1. rhombohedral Sc₄Sb₃S in R3̄m: r²SCAN+rVV10 volume 23.1 Å³ per atom
2. Er2Ti2O7 in Fd-3m: r²SCAN+rVV10 (remark: 4f moments left out) net moment 0.00 μB per atom
3. monoclinic Ca₂CdTeO₆ in P2₁/c: DFT-HSE06 calculated least direct gap 3.83 eV [observed: band gap 3.9 eV (powder, diffuse reflectance)]
4. rhombohedral Mg₂Pt₃Si in R3̄m, neutral platinum vacancy: DFT-r2SCAN change of the net moment by a vacancy 0.00 μB